DFT results

r²SCAN run on hexagonal yttrium ruthenium silicide (YRu3Si2) (#191), (10-10) plane strained biaxially by +2% finished: V/N = 16.3 Å³ per atom
r²SCAN run on orthorhombic tantalum niobium oxide (TaNbO4) (#31) finished: V/N = 11.8 Å³ per atom
PET-OMat-S (machine-learned potential) run on SrNiCuAu (Pm), +1% biaxial strain in the (100) plane finished: V/N = 21.5 Å³ per atom
vdW-DF2 run on Tl2MgFCl3 (Immm) finished: V/N = 25.9 Å³ per atom
PBE+U run on tetragonal cobalt zinc manganese oxide (Co3ZnMn8O16) (#115) finished: V/N = 11.1 Å³ per atom
MACE-MPA-0+D3(BJ) (machine-learned potential) run on triclinic C10H12P2O4 (#2) finished: V/N = 10.6 Å³ per atom
PET-OMat-S (machine-learned potential) run on monoclinic Sr12Si3GeO4 (#6), -1.5% uniaxial strain parallel to [001] finished: V/N = 26.0 Å³ per atom
r²SCAN run on Co4P4Se3S (R3) finished: V/N = 14.2 Å³ per atom
HSE12s run on CaAg6Ge2 (P4/mmm) finished: V/N = 19.6 Å³ per atom
r²SCAN run on SrNiCoSn2 (P4/nmm), +1% biaxial strain in the (001) plane finished: V/N = 20.8 Å³ per atom
PBEsol run on cubic tin ditelluride (#205) finished: V/N = 34.8 Å³ per atom
PBEsol run on rhombohedral Tl3WO3F3 (#146) finished: V/N = 18.3 Å³ per atom
r²SCAN run on orthorhombic TaGeW2Si2 (#38), P = 20 GPa finished: V/N = 13.8 Å³ per atom
PET-OMat-S (machine-learned potential) run on tetragonal SiPd2 (#139) finished: V/N = 14.4 Å³ per atom; vs measured: SiPd2 (P-62m): volume 13.94 Å³/atom (diffraction)
r2SCAN+D3(BJ) run on orthorhombic C4H12Si (#62) finished: V/N = 9.2 Å³ per atom
MACE-MPA-0 (machine-learned potential) run on Sc4IrNi2Zn (R-3m), -1% uniaxial strain along [1-100] finished: V/N = 16.8 Å³ per atom
PET-OMat-S (machine-learned potential) run on rhombohedral Mg2Pb3S3Se2 (#166) finished: V/N = 24.4 Å³ per atom
r²SCAN run on In2Ga3N2Sb3 (R3m) finished: V/N = 23.4 Å³ per atom
HSE06+D3(BJ) run on C22H24Se4 (P-1) finished: V/N = 10.3 Å³ per atom
PBEsol run on Sr2CaGa2As4 (C2/m) finished: V/N = 24.6 Å³ per atom
HSE06 run on monoclinic potassium actinium bismuth selenide (K2AcBiSe4) (#10) finished: V/N = 32.7 Å³ per atom
HSE06 run on cubic rhodium silicide (RhSi2) (#225) finished: V/N = 14.8 Å³ per atom
PBEsol run on ScIr2Ga4 (R-3m) finished: V/N = 15.8 Å³ per atom
HSE06+D3(BJ) run on C17H13F3O5S (P-1), at 2 GPa (remark: doubtful: the cell isn't fully relaxed) finished: V/N = 9.1 Å³ per atom; vs measured: C17H13F3O5S (P-1) at ambient pressure: volume 10.85 Å³/atom (273 K, diffraction)
PBEsol run on monoclinic Mg6Pd4ZnCdSi4 (#8) finished: V/N = 16.7 Å³ per atom
r²SCAN run on orthorhombic magnesium lanthanum nitride (MgLa3N) (#47), (010) plane strained biaxially by -1% finished: V/N = 27.8 Å³ per atom
r²SCAN run on orthorhombic Hg5BeSe5Te (#25) finished: V/N = 28.3 Å³ per atom
GFN1-xTB (tight binding) run on trigonal titanium molybdenum sulfide (TiMo2S8) (#164), P = 1 GPa finished: V/N = 21.7 Å³ per atom
HSE06 run on hexagonal Ni7Ag2 intermetallic (#189) (remark: doubtful: the cell isn't fully relaxed) finished: V/N = 13.3 Å³ per atom
PET-OMat-S (machine-learned potential) run on orthorhombic TiMnFe2Ir2Al2 (#42) finished: V/N = 13.0 Å³ per atom
SevenNet-l3i5 (machine-learned potential) run on tetragonal Mn2IrCo2PdGa2 (#115), P = 2 GPa finished: V/N = 13.1 Å³ per atom
MACE-MPA-0 (machine-learned potential) run on monoclinic cesium tin oxide (Cs4SnO4) (#12) (remark: doubtful: it relaxed to a cell whose proportions differ from the given one's by over 8%) finished: V/N = 28.8 Å³ per atom; vs measured: Cs4SnO4 (P21/c): volume 25.88 Å³/atom (diffraction)